4Hc-TaSe2 (P6_3mc) by rev-vdW-DF2 => volume 21.9 Å³ per atom; vs expt.: volume 21.75 Å³/atom (diffraction)